r2SCAN predicts that Pt2PdNi4 (C2/m) (spins ferromagnetic) has a density of states within about 0.4 eV of the Fermi energy of 1.058 states/eV per atom, an electron spin polarization in an energy window around E_F of -64.70 % and a highest spin moment of any atom of 0.868 Bohr magnetons.
r2SCAN gives tetragonal ordered AlP0.2As0.4Sb0.4 (I-4m2) a theoretical density of 3.737 g cm⁻³, a mean nearest-neighbour distance of 2.497 Å, an a-axis lattice constant of 4.127 Å, a c-axis length of 29.18 Å and an average distance from the Al site to its 4 nearest neighbors of 2.530 Å.
PBEsol gives tetragonal SmScSi (I4/mmm) an average volume per atom of 23 Å^3/atom. Experiment gives it a volume of 23.48 Å³/atom (diffraction).
EV93 gives Hg3P2 (P42/nmc) a calculated electronic band gap of 0.0 eV.
PBEsol predicts that trigonal NbMoSiC3 (P3m1) (P3m1 atomic arrangement with 43% mixed pairs) has an average volume per atom of 12 Å^3/atom.
r2SCAN gives cubic Ag3BiO4 (P-43m) a theoretical density of 7.158 g cm⁻³, a mean nearest-neighbour distance of 2.147 Å and an a-axis lattice constant of 5.173 Å.
PBEsol predicts that monoclinic OsRuFe2P4 (Pm) has a calculated electronic band gap of 0.0 eV.
r2SCAN+SOC gives tetragonal Ba2TaPt4Si3 (P-4m2) an average volume per atom of 20 Å^3/atom.